First-principles data

PBE run on (001)-oriented cubic Pd surface in Fm3̄m, no. 225, slab thickness = 5.8 Å (remark: doubtful: it includes the strain energy of another functional's geometry) finished: surface energy = 1.52 J/m2 [lab value: Pd (fcc, Fm-3m): mean surface energy = 2.1 J/m²]
PBE run on monoclinic Cd₃HgZnTe₅ in Cm, no. 8 finished: length of lattice vector a = 7.998 Å, cell parameter along the b axis = 4.630 Å, lattice constant c = 19.08 Å, density ρ = 5.891 g/cm^3, nearest-neighbor distance averaged over all atoms = 2.809 Å, average nearest-neighbor distance around Zn (CN = 4) = 2.752 Å
HSE06@PBE run on (100)-oriented orthorhombic Ag₂GeS₃ surface in Cmc2₁, no. 36, slab thickness = 17.5 Å finished: computed energy band gap = 1.91 eV [lab value: bulk Ag2GeS3 (Cmc21): band gap = 1.98 eV (optical absorption edge)]
SCAN run on monoclinic Li₂AgAl₃O₆ in C2/m, no. 12, neutral antisite Li on the Al sublattice (Li_Al) (site 1 of 2), 36-atom simulation cell finished: computed electronic gap between occupied and empty levels = 0.000 eV
rev-vdW-DF2 run on orthorhombic In₃GaAlP₅ in Imm2, no. 44 finished: reciprocal of the direction-averaged inverse hole effective mass = 0.189 m0
PBEsol run on tetragonal Sr₂HfTiO₆ in I4/m, no. 87 (remark: without LO-TO splitting) finished: ω_max(Γ) = 822 cm⁻¹
r2SCAN run on cubic Al₃GaP₄ in P4̄3m, no. 215, neutral P self-interstitial (Pᵢ), 32-atom cell, chemical potentials of the pure elements (remark: doubtful: it includes the strain energy of another functional's geometry) finished: defect formation energy = 3.54 eV
LDA run on thortveitite (Sc₂Si₂O₇) in C2/m, no. 12, (110) surface, slab thickness = 15.2 Å (remark: doubtful: it includes the strain energy of another functional's geometry) finished: surface energy = 1.18 J/m2